Calculated properties

When Sn3Hg3Se5Te [P3m1] is calculated with PBEsol, the ρ is 8.152 g/cm3, the mean nearest-neighbor separation is 2.905 angstrom, the a-axis lattice constant is 4.173 angstrom, the cell length c is 19.99 angstrom and the average Hg-site bond length (6 nearest neighbors) is 2.907 angstrom. We ran r²SCAN on Fr2HfH6 [P-3m1] and found that its Voigt–Reuss–Hill shear modulus is 8.60 GPa, its Young's modulus (Voigt–Reuss–Hill average) is 21.26 GPa, its C11 is 29.96 GPa, its C12 is 10.23 GPa and its C13 is 7.34 GPa. We ran BLYP on Nb5TaC3N3 [P3m1] and found that its DOS near EF (about ±0.4 eV) is 0.505 states/eV per atom. When PdCuSn4 [P4/mmm] is calculated with r²SCAN, the calculated energy band gap is 0.00 eV. When B2 MnPd [Pm-3m] (-2% biaxial strain in the (111) plane) is calculated with WC (remark: not the ground state), the volume is 14.2 Å³/atom. As measured, unstrained MnPd (Pm-3m) has a volume of 15.63 Å³/atom (diffraction). When Hg3Zn3S2Se4 [P3m1] is calculated with SCAN0, the calculated lowest direct bandgap is 1.439 eV. We ran PBEsol on PdNiIn4 [P4/mmm] (same cell size and shape as PdAuIn4) and found that its DOS near EF (about ±0.2 eV) is 0.478 states/eV per atom. When Ta7Cr [I4/mmm] (on the lattice of V7Cr) is calculated with HSE12s, the DOS near EF (about ±0.2 eV) is 0.740 states/eV per atom.